{"compound": "ordered Ga0.5Al1.5O3", "space_group": "R3", "system": "-1.2% biaxial strain in the (0001) plane", "method": "PBE", "mean atomic volume [Å^3/atom]": 8.9}
{"compound": "CuTe", "space_group": "P63/mmc", "method": "MS2", "D(E) averaged from about 0.2 eV below to about 0.2 eV above EF [states/eV per atom]": 0.465, "mean Fermi speed [10⁵ m/s]": 7.782}
{"compound": "Sn2GeSi", "space_group": "R3m", "system": "-2% uniaxial strain along [0001]", "method": "GFN1-xTB (tight binding)", "mean atomic volume [Å^3/atom]": 27.6}
{"compound": "Ta4Nb2N3", "space_group": "Cm", "system": "+2% biaxial strain in the (001) plane, other dimensions held", "method": "PET-OMat-S (machine-learned potential)", "E_strain [meV per atom]": 18.77, "mean in-plane stress σ∥ (positive = tensile) [GPa]": 10.56}
{"compound": "NiFe", "space_group": "P-6m2", "system": "-2.4% uniaxial strain along [1-100]", "method": "PBE", "net magnetic moment μ [μ_B/atom]": 1.58, "observed": "unstrained Fe0.5Ni0.5 (alloy, Fm-3m): saturation moment per atom 1.65 μB (magnetisation)"}
{"compound": "Sc2GaN3", "space_group": "P-3m1", "system": "on the lattice of Sc2AlN3", "method": "MACE-MPA-0 (machine-learned potential)", "G_Hill [GPa]": 130.2, "Hill Young's modulus EH [GPa]": 330.4, "C11 [GPa]": 446.8, "C12 [GPa]": 160.8, "C13 [GPa]": 117.7, "C33 [GPa]": 454.2}
{"compound": "Nb3Co3SnGeSi2", "space_group": "Pm", "system": "-1% uniaxial strain along [100]", "method": "PET-OMAD-S (machine-learned potential)", "mean atomic volume [Å^3/atom]": 15.1}
{"compound": "IrAuCd4Al2", "space_group": "R3m", "method": "SevenNet-l3i5 (machine-learned potential)", "C11 [GPa]": 96.49, "C12 [GPa]": 105.7, "C13 [GPa]": 45.04, "C33 [GPa]": 49.22, "C44 [GPa]": 7.77}
{"compound": "ordered GeS0.5Se0.5", "system": "atomically thin sheet", "method": "PBEsol", "remark": "without LO-TO splitting", "top zone-centre optical mode [cm-1]": 309}
{"compound": "TiSnS4", "space_group": "Cm", "system": "-2% biaxial strain in the (100) plane", "method": "r2SCAN+D3(BJ)", "E_strain [meV per atom]": 9.518, "mean in-plane stress σ∥ (positive = tensile) [GPa]": -3.528}
{"compound": "ZrNb5N6", "space_group": "Cmmm", "method": "WC", "D(E) averaged from about 0.4 eV below to about 0.4 eV above EF [states/eV per atom]": 0.453}
{"compound": "matlockite (PbFCl)", "system": "-1.5% biaxial strain in the (001) plane", "method": "PBEsol", "lowest zone-center optical phonon frequency (negative if imaginary) [cm-1]": 45.63}
{"compound": "ScSb", "space_group": "P63/mmc", "method": "PBE", "compression modulus [GPa]": 49, "observed": "ScSb (Fm-3m): bulk modulus 58 GPa (powder, synchrotron X-ray diffraction under pressure)"}
{"compound": "CuAu-I ordered InGaAs2", "space_group": "P-4m2", "method": "MACE-MPA-0 (machine-learned potential)", "G_Hill [GPa]": 24.59, "Hill Young's modulus EH [GPa]": 64.31, "C11 [GPa]": 93.85, "C12 [GPa]": 23.26, "C13 [GPa]": 47.07, "C33 [GPa]": 79.29}
{"compound": "CaF2-type CoSi2", "system": "-1.6% biaxial strain in the (110) plane", "method": "PET-MAD-S 1.6 (machine-learned potential)", "mean atomic volume [Å^3/atom]": 12.2, "observed": "unstrained CoSi2 (Fm-3m): volume 12.87 Å³/atom (diffraction)"}
{"compound": "Ruddlesden-Popper Sr2SnO4", "space_group": "I4/mmm", "system": "-1% biaxial strain in the (100) plane", "method": "PBE+D3", "average electron effective mass [m_0]": 0.37}